r2SCAN run on CoNi9Pt2 [P4/mmm, #123], -0.8% uniaxial deformation along [100] finished: magnetic moment per atom = 0.79 μB per atom
PBEsol run on AsMn3 [Pm-3n, #223] finished: magnetic moment per atom = 0.83 μB per atom
PBEsol+SOC run on PuNTe [P4/nmm], +1% biaxial strain in the (001) plane finished: magnetic moment per atom = 1.02 μB per atom
r2SCAN run on EuPtAs2 [Cmcm] finished: magnetic moment per atom = 1.71 μB per atom
HSE06 run on Cl6Rb2Re [Fm-3m, #225] finished: magnetic moment per atom = 0.33 μB per atom
HISS run on ordered MnSe0.5Te0.5 [P3m1, #156] (remark: not the ground state) finished: magnetic moment per atom = 2.50 μB per atom
r2SCAN run on F6KMnV [P312, #149], -3% equibiaxial strain in (0001) finished: magnetic moment per atom = 0.78 μB per atom
TM run on Ag2Co2Cu3 [R3m, #160], P = 6 GPa finished: magnetic moment per atom = 0.49 μB per atom
rev-vdW-DF2 run on MoS2Se2V [R3m, #160], -1.6% equibiaxial strain in (0001) finished: magnetic moment per atom = 0.12 μB per atom
PBEsol+U run on BaCr2O5 [Pmmn, #59] finished: magnetic moment per atom = 0.00 μB per atom
HSEsol run on Se4Te2V3 [P-6m2, #187] finished: magnetic moment per atom = 0.36 μB per atom
WC run on CrPd6Au2 [C2/m] (remark: not the ground state) finished: magnetic moment per atom = 0.37 μB per atom
rev-vdW-DF2 run on Ag4Co [Ibam, #72] finished: magnetic moment per atom = 0.31 μB per atom
LDA run on CoPt2Sc3 [P4/mmm, #123], P = 8 GPa (remark: doubtful) finished: magnetic moment per atom = 0.00 μB per atom
LDA run on fct CoPt, +1.5% equibiaxial strain in (001) finished: magnetic moment per atom = 1.07 μB per atom [experimental value: unstrained CoPt (P4/mmm): net moment 1.2 μB/atom]
LDA run on CaFe2Si2 [I4/mmm, #139], -2% uniaxial deformation along [001] finished: magnetic moment per atom = 0.00 μB per atom